DFT results

[r²SCAN+rVV10] Na3Cs6F2 [P4/mbm]: crystallographic density Dx = 2.69 g/cm3, E_coh = 1.82 eV per atom
[band alignment in G0W0 (on r²SCAN's bands)] BaY2F8 [C2/m], (100) surface: G₀W₀ ionization energy (IE) of the lowest-energy facet = 11.46 eV, electron affinity χ of the lowest-energy surface from G_0W_0 = -0.12 eV
[r²SCAN+rVV10] In2TeS4 [I4/m]: hole polaron level above the VBM = 0.78 eV, EST (hole) = 0.24 eV
[r2SCAN] Sc3Ag4LuS8 [Pm], (001) slab: surface energy γ = 0.7 J m⁻²
[r2SCAN] LuO2H [Pmn21]: magnetic moment = 0.0 μ_B/atom
[r²SCAN+rVV10] Zn11Sr [I41/amd]: V/N = 16 Å^3/atom [measured: volume 16.61 Å³/atom (298 K, diffraction)]
[r²SCAN+rVV10] Ge2Sb2Te3 [R-3m]: enthalpy of formation = 0.0 eV per atom
[r²SCAN+rVV10] In5Rh4Li [C2/m]: V/N = 16 Å^3/atom
[r2SCAN] Ca9Ge2S8 [Cm]: enthalpy of formation = -2.1 eV per atom
[r²SCAN+D4] NbTeBr [C2/m], (100) slab: ionisation energy = 5.0 eV
[HSE06+D3] Pb2TeI2 [R-3m]: V/N = 37 Å^3/atom
[HSE06] GaAcO3 [R-3c]: V/N = 12 Å^3/atom
[PBE0] Ga8In3GdF36 [P-3m1]: calculated Eg = 7.6 eV
[r2SCAN] InLi2Te2 [P-3m1], (11-22) slab: surface energy γ = 0.2 J m⁻²
[r²SCAN+U] NiMg2O3 [C2/m]: enthalpy of formation = -2.4 eV per atom
[r²SCAN+D4] H2Si2O3 [C2]: rigidity modulus = 12 GPa, elastic modulus (E) = 30 GPa
[r2SCAN] SrBaLiKH6 [F-43m]: magnetic moment = 0.0 μ_B/atom
[HSE06] Li2NaKGe12P12 [Pm]: calculated minimum direct band gap = 1.53 eV
[HSE06] Cu4Ca3SrN4 [P-4m2]: calculated minimum direct band gap = 1.20 eV, calculated E_gap with SO coupling = 1.17 eV
[HSE06] BaSnN2 [P4/nmm]: calculated Eg = 1.0 eV
[r2SCAN] Pb3Ni6As5 [P-3m1]: magnetic moment = 0.0 μ_B/atom
[HSE06] Sr2CuSF3 [P4/nmm]: calculated minimum direct band gap = 2.98 eV, calculated E_gap with SO coupling = 2.97 eV
[r2SCAN] SnGa2MgN4 [Pc]: magnetic moment = 0.0 μ_B/atom
[r2SCAN] Ti8Sr7NaN16 [P4mm]: calculated Eg = 0.0 eV
[r²SCAN+rVV10] ordered Ga0.2Al0.8N [P21], (10-1) slab: surface energy γ = 2.5 J m⁻²
[r2SCAN] Y6Hf7P14 [R-3], (11-23) surface: work function = 4.0 eV
[r²SCAN+rVV10] AcTlTe2 [R-3m]: V/N = 40 Å^3/atom
[r²SCANh] V16Zn6GdNaO48 [P1] (remark: the magnetic order is undecided): magnetic moment = 0.1 μ_B/atom
[r²SCAN+U] Cu2Ni4Te3O12 [P-1]: magnetic moment = 0.0 μ_B/atom
[band alignment in G0W0 (on r²SCAN's bands)] Rb2BaO2 [R-3m], (0001) surface: E_vac − E_VBM at the G0W0 level = 2.16 eV, electron affinity χ of the lowest-energy surface from G_0W_0 = -0.11 eV
[r2SCAN] IrAl4F15 [R-3c], (11-20) slab: surface energy γ = 1.1 J m⁻²
[r2SCAN] stannite SnZnCu2S4, temperature: 300: phonon thermal conductivity κph in the direction where it is highest, from the Boltzmann equation with r2SCAN at 300 K = 10.02 W/(m K), average LTC at 300 K excluding isotope scattering, from r2SCAN Boltzmann transport calculations = 9.96 W/(m K), Γ_4ph/Γ_total of heat-carrying phonons at 300 K (r2SCAN, BTE) = 18.5 %, Λ at κ_cum/κL = 0.5 (r2SCAN phonon BTE, 300 K) = 188.5 nm, lattice thermal conductivity along the a axis at 300 K from the Boltzmann transport equation with r2SCAN = 10.02 W/(m K), b-axis lattice thermal conductivity at 300 K from the Boltzmann transport equation with r2SCAN = 10.02 W/(m K) [measured: thermal conductivity 3 W/(m K) (300 K, measured total conductivity of a poor electrical conductor)]